PBE gives TiWZn₆ (space group No. 123) (+1% isotropic strain within the (001) plane) a calculated electronic band gap of 0.00 eV.

PBE predicts that Ti₂Pt₂GeSi (space group No. 160) (+1.6% isotropic strain within the (0001) plane) has a hole effective mass mh* harmonically averaged over directions of 0.686 m0, a strain energy per atom of 7.447 meV per atom and a mean biaxial stress (tension positive) of 4.504 GPa.

vdW-DF-cx predicts that TaWAl₆ (space group No. 123) has a volume per atom of 15.4 Å3/atom.

RPBE+D3 gives SbGaAs₂ (space group No. 6) (remark: doubtful: it includes the strain energy of another functional's geometry) a ΔEf of -0.02 eV per atom.

PBEsol predicts that ZnPt₃ (space group No. 123) (at the lattice parameters of FePt₃) has a mean nearest-neighbour distance of 2.723 Å and a mean distance between the zinc site and the 12 closest atoms of 2.728 Å.

Experimentally, unstrained Li2CO3 (C2/c) has an optical gap of 7.5 eV (roughly, between 7.1 and 7.6 eV by the onset's assumed shape, at 295 K, by reflection electron energy loss spectroscopy). rev-vdW-DF2 predicts that zabuyelite (Li₂CO₃) (space group No. 15) ((001) plane strained biaxially by +2.4%, remaining dimensions unchanged) has a calculated direct band gap of 5.038 eV.

PET-MAD-S 1.6+D3(BJ) (machine-learned potential) gives MgZn6Se7 (space group R3m) (+1.6% biaxial strain in the (0001) plane) a volume per atom of 23.3 Å3/atom.

rSCAN gives ZrSi (space group No. 65) a density of states N(E) averaged over approximately EF ± 0.2 eV of 0.396 states/eV per atom.

r2SCAN+SOC predicts that Ga3AsSb2 (space group Imm2) has a volume per atom of 26.7 Å3/atom.

PBE gives Cu₂SnGeO₆ (space group No. 146) a density of states at the Fermi level of 0.596 states/eV per atom, a spin polarization near EF of -100 % and a maximum local spin moment of 0.660 μB.

PBE gives PrNi₂Si₂ (space group No. 139) a maximum local spin moment of 1.924 μB.

revPBE predicts that AuGaSe₂ (space group No. 156) (at the lattice parameters of AuScSe₂) has a density of states N(E) averaged over approximately EF ± 0.2 eV of 0.257 states/eV per atom.

MACE-MPA-0 (machine-learned potential) gives MgZn₅O₆ (space group No. 8) a volume per atom of 12.4 Å3/atom.

HSE06@PBE gives an isolated sheet of PtSe₂ (at the lattice parameters of PtS₂) a calculated direct band gap of 1.914 eV.

MACE-MPA-0 (machine-learned potential) gives TiIrCo2 (space group P4/mmm) (+0.5% biaxial strain in the (110) plane) a volume per atom of 12.8 Å3/atom.

LDA predicts that SbTaS₄ (space group No. 187) has a density of states N(E) averaged over approximately EF ± 0.2 eV of 0.634 states/eV per atom, a GH of 20.76 GPa, an isotropic Young's modulus in the Voigt–Reuss–Hill (VRH) scheme of 55.67 GPa, a C11 of 165.9 GPa, a C12 of 53.56 GPa and a C13 of 26.30 GPa.

PBE gives MgAl (space group No. 10) a density of states N(E) averaged over approximately EF ± 0.2 eV of 0.451 states/eV per atom.

PET-OMat-S (machine-learned potential) gives RhNiAl2 (space group P4/mmm) a lowest q = 0 optical phonon frequency ν_opt (minus sign if imaginary) of 123.8 cm-1.

Measurements on MgNb2O6 (Pbcn) find an optical gap of 4.2 eV (single crystal, 15 K, optical absorption edge). PBEsol predicts that MgNb₂O₆ (space group No. 60) has a calculated direct band gap of 3.649 eV.

PBE predicts that Li2AsPS6 (space group Cm) (+1% biaxial strain in the (100) plane) (remark: doubtful) has a hole effective mass mh* harmonically averaged over directions of 1.162 m0.

PBE gives rock-salt LaS (space group No. 225) a density of states N(E) averaged over approximately EF ± 0.2 eV of 0.623 states/eV per atom, an average electron speed at the Fermi level of 6.375 10⁵ m/s, a GH of 40.73 GPa, an isotropic Young's modulus in the Voigt–Reuss–Hill (VRH) scheme of 104.5 GPa, a C11 of 191.8 GPa and a C12 of 24.23 GPa.

PBE predicts that SrZnSn₂O₆ (space group No. 123) (remark: doubtful) has a hole effective mass mh* harmonically averaged over directions of 1.229 m0.

SevenNet-l3i5 (machine-learned potential) gives SrCaO₂ (space group No. 166) a ΔEf of -2.82 eV per atom.

r2SCAN gives Ge₈SSe₅Te₂ (space group No. 6) (remark: doubtful: it includes the strain energy of another functional's geometry) a ΔEf of -0.14 eV per atom.

PBEsol predicts that In3Ga3N4Sb2 (space group Cm) (-1.5% biaxial strain in the (100) plane) has a volume per atom of 17.4 Å3/atom.

Experiment gives Cu3Al (phase not stated) a formation enthalpy of -16.8 kcal/mol (298 K). LAK predicts that Cu3Al (space group Pmmm) has a ΔEf of -0.13 eV per atom.

PBEsol gives Mn₂Ta₂O₇ (space group No. 227) (remark: not the ground state) a volume per atom of 12.1 Å3/atom.

PBE predicts that Y₆FeCo₃Ni₁₄ (space group No. 160) has a ΔEf of -0.33 eV per atom.

r2SCANh predicts that TlNaTiF6 (space group F-43m) has a calculated direct band gap of 4.885 eV.

PBE predicts that GeSnO₄ (space group No. 113) has a volume per atom of 11.4 Å3/atom.

r2SCAN predicts that LiAu₂Sb₂ (space group No. 139) (pressurized to 0.5 GPa) has a density of states N(E) averaged over approximately EF ± 0.2 eV of 0.230 states/eV per atom.

PBEsol predicts that NaBiO₂ (space group No. 12) (remark: doubtful: it includes the strain energy of another functional's geometry) has a ΔEf of -1.31 eV per atom.